Calculated properties

[DFT-LDA] CuFeIr4Se8 (F-43m) (remark: not the ground state): calculated E_gap = 0.00 eV
[SCAN] HfN3NbTi (P3m1), keeping the TiTaNbN3 lattice: density of states within about 0.2 eV of the Fermi energy = 0.369 states/eV per atom
[SevenNet-0 (machine-learned potential)] MgZn3Se4 (R3m): B_0 = 54 GPa
[DFT (PBE)] NbO6Pb2Sc (Pmm2), +4.5% shear deformation between [010] and [001]: average nearest-neighbor distance = 2.045 angstrom, shortest bond length from Nb to its first coordination sphere = 1.810 angstrom, largest Nb–ligand distance in the first coordination shell = 2.040 angstrom
[DFT (PBE)] tungsten digermanide (I4/mmm), (100)-plane biaxial strain: -0.5%: density of states within about 0.2 eV of the Fermi energy = 0.287 states/eV per atom, mean Fermi speed = 4.585 10⁵ m/s, strain energy per atom = 0.879 meV/atom, average in-plane stress (σ_xx + σ_yy)/2 (tensile > 0) = -1.818 GPa
[GW (G0W0 from PBEsol)] ideal beta-cristobalite germania: calculated smallest direct gap = 6.484 eV [experiment: GeO2 (rutile, P42/mnm): band gap 4.68 eV (10 K, optical absorption)]
[DFT (PBEsol)] HgCdSeTe (P3m1): volumetric mass density = 6.893 g/cm^3, average nearest-neighbor distance = 2.697 angstrom, a = 4.453 angstrom, c = 7.290 angstrom, mean distance d_avg of the 4 nearest atoms from the Cd site = 2.714 angstrom
[PET-OMat-S (machine-learned potential)] CoNi3Ge4 (Pm), -1.2% biaxial strain in the (001) plane: strain energy per atom = 2.585 meV/atom, average in-plane stress (σ_xx + σ_yy)/2 (tensile > 0) = -2.596 GPa
[DFT (PBE)] RhCo (P3m1): net spin moment = 0.92 μB per atom
[DFT (r2SCAN)] Bi2Se5Sn2 (Cm): volumetric mass density = 6.450 g/cm^3, average nearest-neighbor distance = 2.806 angstrom, a = 13.45 angstrom, cell length b = 5.936 angstrom, c = 9.481 angstrom, ∠(a, c) of the conventional cell = 134.4 degrees [experiment: Bi2Se5Sn2 (orthorhombic): density 6.7046 g/cm³ (calculated from X-ray cell)]
[rev-vdW-DF2] Pb5Ge3O8 (Cm), -1% biaxial strain in the (010) plane: largest Ge–ligand distance in the first coordination shell = 1.967 angstrom, lattice strain perpendicular to the (010) planes = 0.391 %
[PET-MAD-S 1.6 (machine-learned potential)] BiCaTl (F-43m): elastic constant C11 = 26.14 GPa, elastic constant C12 = 41.82 GPa, elastic constant C44 = -14.58 GPa
[DFT (PBE)] C2Cs2Pd (P-3m1), pressurized to 1 GPa: calculated E_gap = 1.72 eV
[PBE+D3(BJ)] C2Ge8SiSn (Cm), (010)-plane biaxial strain: +0.8%: density of states within about 0.4 eV of the Fermi energy = 0.102 states/eV per atom
[DFT (PBE)] Hf3O8Ti (C222), (001)-plane biaxial strain: -1% (remark: doubtful): reciprocal of the direction-averaged inverse hole effective mass = 2.908 mₑ
[AM05] CdLaLiP2 (Pmmm) (remark: doubtful): density of states within about 0.2 eV of the Fermi energy = 0.258 states/eV per atom